Simulation summary

Q: What does PET-OMat-S (machine-learned potential) give for InN₄Sc₂Y in I-4m2?
A: The V/N is 13 A^3/atom.

Q: What does PET-OMAD-S (machine-learned potential) give for ordered Ge₀.₅Si₀.₅O₂ in P6₃ (uniaxial strain ∥ [0001]: +1.5%)?
A: The energy difference ΔE with respect to the unstrained lattice is 1.954 meV per atom and the uniaxial stress σ (positive in tension) is 2.576 GPa.

Task: estimate the r2SCAN meta-GGA result for Ga₅InN₆ in P2/m (with the lattice vectors of Sc₅InN₆) (remark: doubtful).
Answer: orientationally averaged effective hole mass (harmonic average) 0.730 m0

Task: estimate the SevenNet-l3i5 (machine-learned potential) result for BrCl₂CsPb perovskite in P4/mmm (uniaxial strain ∥ [100]: -1%) (remark: without LO-TO splitting).
Answer: ω_max(Γ) 118 1/cm

Q: What does DFT-LDA give for HfSnO4 in Cmmm (-1% uniaxial strain along [010])?
A: The lowest zone-center optical phonon frequency (negative if imaginary) is 87.30 1/cm.

Task: estimate the DFT (PBE) result for hexagonal Laves phase Fe₂Hf (uniaxial strain ∥ [0001]: +1.5%).
Answer: spin polarization near the Fermi level -7.13 %, maximum local spin moment 1.833 μB, energy difference ΔE with respect to the unstrained lattice 2.204 meV per atom and uniaxial stress σ (positive in tension) 3.399 GPa

Task: estimate the HSEsol result for BGaIn₂N₄ in Pm.
Answer: calculated minimum direct band gap 1.789 eV

Q: What does BLYP give for Au₂CuIn₃Sn₆ in P3m1 ((0001) biaxial strain, ε∥ = +1.6%, ε⊥ = 0)?
A: The mean density of states in a window of roughly ±0.4 eV centred on EF is 0.458 states/eV per atom.

Task: estimate the PET-OMAD-S (machine-learned potential) result for ordered Ge₀.₁₂₅Si₀.₈₇₅C in P3m1.
Answer: elastic stiffness c44 145.2 GPa, Poisson's ratio (Voigt–Reuss–Hill average) 0.179, empirically estimated Vickers hardness 25.67 GPa, aggregate compressional wave velocity VP 11.00 km/s, transverse sound velocity vt of the polycrystalline aggregate 6.874 km/s and Debye temperature derived from elastic moduli 1028 K

Task: estimate the DFT (PBEsol) result for a 2D slab of SSeTi (with the lattice vectors of ZrSSe).
Answer: CBM depth below vacuum 5.5 eV

Q: What does vdW-DF-cx give for CaSi2 in I41/amd?
A: The V/N is 20 A^3/atom.
Measurements on CaSi2 (P-3m1) find a volume of 22.25 Å³/atom (diffraction).

Q: What does PET-OMat-S (machine-learned potential) give for ordered PdGe₀.₂₅Si₀.₇₅ in Pm (under biaxial strain of +1.2% in the (001) plane)?
A: The energy difference ΔE with respect to the unstrained lattice is 2.396 meV per atom and the average of the two in-plane principal stresses (tension taken as positive) is 2.011 GPa.

Task: estimate the DFT-LDA result for Pb4C3Ge in P3m1 (remark: doubtful: it includes the strain energy of another functional's geometry).
Answer: formation energy from the elements 1.4 eV per atom

Task: estimate the rVV10 result for β′-MoO₃ in P2₁/c.
Answer: formation energy from the elements -2.1 eV per atom
Experiment gives MoO3 (Pnma) a formation enthalpy of -755.3 kJ/mol (298 K).

Task: estimate the AM05 result for TiCoGe in P-62m.
Answer: net magnetization 0.0 μB/atom

Q: What does r²SCAN+SOC give for ordered Hf₀.₇₅Ti₀.₂₅C in P4/mmm (remark: doubtful: it includes the strain energy of another functional's geometry)?
A: The formation energy from the elements is -1.1 eV per atom.

Q: What does DFT (PBE) give for HfO₄Si in Cmmm (P = 6 GPa)?
A: The electron effective mass is 0.53 m0.

Q: What does DFT (PBEsol) give for LaO₆Pb₂Ta in C2/m ((001) biaxial strain, ε∥ = +3%, ε⊥ = 0) (remark: doubtful)?
A: The orientationally averaged effective hole mass (harmonic average) is 0.872 m0.

Task: estimate the DFT (PBE) result for Ti2TaMoSi4 in Pmm2.
Answer: V/N 15 A^3/atom

Task: estimate the DFT-LDA result for SSeSn in C2 (ordered variant in C2) (remark: doubtful: it includes the strain energy of another functional's geometry).
Answer: energy relative to the I212121 ordering 0.775 meV per atom

Q: What does GW (G0W0@LDA) give for ordered Mg₀.₅Hg₀.₅Br₂ in P-4m2 (with the lattice vectors of MgHgCl₄)?
A: The calculated E_gap is 3.1 eV.

Q: What does rev-vdW-DF2 give for MoReS₃Se in Pmm2 (uniaxial strain ∥ [010]: -1.6%)?
A: The longest Mo–neighbour distance in the first coordination sphere is 2.542 Å and the strain averaged over the two transverse directions is 0.199 %.

Q: What does EAM (force field) give for AgAlTi in P3m1?
A: The V/N is 17 A^3/atom.

Task: estimate the optB86b-vdW result for CsO in Immm (with the lattice vectors of RbO).
Answer: orientationally averaged effective hole mass (harmonic average) 1.314 m0